TiO2-II [Pbcn], -1% uniaxial strain along [010] | Buckingham (force field) | volume 10.0 Å³/atom [measured: unstrained TiO2 (P42/mnm): volume = 10.38 Å³/atom (diffraction)]
wurtzite BP [P63mc] | PBEsol | formation energy -0.43 eV/atom [measured: BP (F-43m): formation enthalpy = -115 kJ/mol (give or take 0.024, from β-rhombohedral boron and white phosphorus, at 298 K, by fluorine combustion calorimetry)]
hexagonal lanthanum bismuth aluminum oxide La2BiAlO6 [P-6m2] | r²SCAN | theoretical smallest direct gap 3.092 eV
orthorhombic ordered Zr0.25Ti0.75Si [Pmc21], Pmc21 ordering, 40% unlike pairs | PBEsol | density of states within about 0.4 eV of the Fermi level 0.389 states/eV per atom | energy relative to the P21/m order -2.349 meV/atom
zinc-blende indium phosphide [F-43m] | GW (G0W0@PBE) | theoretical smallest direct gap 1.023 eV [measured: band gap = 1.3 eV (300 K)]
orthorhombic silver gold selenide AgAuSe [Cmcm], in the AgAuS lattice | PBEsol (remark: without LO-TO splitting) | highest zone-center phonon 228 cm-1
trigonal zirconium tungsten vanadium carbide ZrWVC3 [P3m1] | PET-OMAD-S (machine-learned potential) | bulk modulus 285 GPa
NaIO2Br2 [Cmcm] | HSE06@PBE | theoretical band gap 2.99 eV
SiS2 [P3121] | PBE | volume 22.3 Å³/atom [measured: SiS2 (I-42d): volume = 21.34 Å³/atom (diffraction)]
monoclinic Al1 Ga1 N2 O8 [C2] | SevenNet-0 (machine-learned potential) | lowest optical phonon at the zone centre (negative if imaginary) 90.74 cm⁻¹
hexagonal Hf1 S2 Se2 W1 [P-6m2] | PBE+D3(BJ) | density of states within about 0.2 eV of the Fermi level 0.183 states/eV per atom
InTe [C2/m], +1.5% biaxial strain in the (001) plane, other dimensions held | PBE+D3(BJ) | energy relative to the unstrained cell 4.296 meV/atom | mean in-plane stress, positive in tension 1.463 GPa
orthorhombic calcium magnesium hydride CaMg3H8 [Immm], at 1.5 gigapascals | r²SCAN0 | theoretical band gap 4.83 eV
cubic perovskite sodium niobate | vdW-DF-C09 (remark: doubtful) | hole mass (harmonic mean over directions) 1.562 m_e
tetragonal cadmium tin oxide CdSnO2 [P4mm] | LDA | theoretical smallest direct gap 0.962 eV
Bi2AlGaO6 [R3] | B3LYP | theoretical band gap 4.64 eV
monoclinic S1 Se8 Te1 Zn10 [Cm], -3% (001) biaxial strain, out-of-plane dimension fixed | PBE+D3(BJ) | energy relative to the unstrained cell 20.83 meV/atom | mean in-plane stress, positive in tension -5.159 GPa
α-tin monoxide, (001) plane strained biaxially by -1.5% | PBE+D3 | volume 18.2 Å³/atom [measured: unstrained SnO (P4/nmm): volume = 18.13 Å³/atom (296 K, diffraction)]
CsCl-type CoTi | PBE | density 6.654 g/cm³ | mean distance to the nearest neighbour 2.587 Å | lattice constant a 2.987 Å | mean distance from the Ti site to its 8 nearest neighbours 2.587 Å [measured: a = 2.994 Å (bcc, 298 K)]
tetragonal lutetium barium copper oxide LuBa2Cu3O6 [P4/mmm], +0.8% [001] uniaxial strain | PBE | volume 15.2 Å³/atom [measured: unstrained LuBa2Cu3O6 (P4/mmm): volume = 14.55 Å³/atom (diffraction)]
rhombohedral lithium manganese vanadium oxide Li2MnV3O8 [R3m] | SevenNet-l3i5 (machine-learned potential) | volume 10.9 Å³/atom
cubic K2 Nb1 O6 Sb1 [Fm-3m] | PBE | formation energy -2.01 eV/atom
cubic ordered Zn0.25Cd0.75O [P-43m], (111) plane strained biaxially by -0.5% | PET-OMat-S (machine-learned potential) | energy relative to the unstrained cell 0.396 meV/atom | mean in-plane stress, positive in tension -0.786 GPa
rhombohedral barium titanium hafnium oxide BaTi2HfO6 [R32] | PBE | magnetic moment 0.16 μB/atom